Calculated properties

tetragonal HfZr<sub>2</sub>CN<sub>2</sub> (I4mm, No. 107)
functional: r2SCAN meta-GGA
remark: doubtful: it includes the strain energy of another functional's geometry
E<sub>form</sub>: -1.7 eV/atom

Sr3CuVO6 (R-3c)
functional: r2SCAN meta-GGA
magnetic moment per atom: 0.0 μB per atom

KY2CuS4 (Cmcm), +1% biaxial strain in the (001) plane
functional: PET-OMAD-S+D3(BJ) (machine-learned potential)
volume per atom: 21 Å³/atom
experiment: unstrained KY2CuS4 (Cmcm): volume 22.50 Å³/atom (diffraction)

Ni2GeSi (Pmc21)
functional: DFT (PBE)
electronic density of states near the Fermi level (within about 0.2 eV): 0.282 states/eV per atom

rhombohedral Zn<sub>2</sub>SeTe (R3m, No. 160), +3% uniaxial strain along [0001]
functional: DFT-LDA
volume per atom: 25 Å³/atom

tetragonal SrCaVO<sub>4</sub> (I4mm, No. 107)
functional: revTPSS
remark: doubtful: it includes the strain energy of another functional's geometry
E<sub>form</sub>: -2.8 eV/atom

trigonal CdZnSSe (P3m1, No. 156), -1% biaxial strain in the (0001) plane
functional: DFT (PBE)
conduction-band effective mass: 0.11 m_0

BaBPF10 (P-62m), +0.5% biaxial strain in the (0001) plane
functional: DFT (PBE)
out-of-plane strain normal to (0001): -0.610 %

orthorhombic Au<sub>2</sub>CuSn<sub>3</sub> (Cmc2<sub>1</sub>, No. 36), +1% biaxial strain in the (001) plane
functional: DFT (PBE)
longest Au–neighbour distance in the first coordination sphere: 3.037 Å
out-of-plane strain normal to (001): -0.620 %

trigonal In<sub>2</sub>GaP<sub>2</sub>As (P3m1, No. 156)
functional: HSE03
calculated direct band gap: 0.650 eV

MnRhCd2 (Fm-3m), at 6 GPa
functional: DFT (PBE)
electronic density of states near the Fermi level (within about 0.2 eV): 0.592 states/eV per atom
mean Fermi speed: 4.635 10⁵ m/s
spin polarization ratio near the Fermi energy: -29.46 %
highest spin magnetic moment among all atomic sites: 3.631 Bohr magnetons

cubic SiGeO<sub>4</sub> (F-43m, No. 216)
functional: DFT (PBEsol)
E<sub>form</sub>: -2.2 eV/atom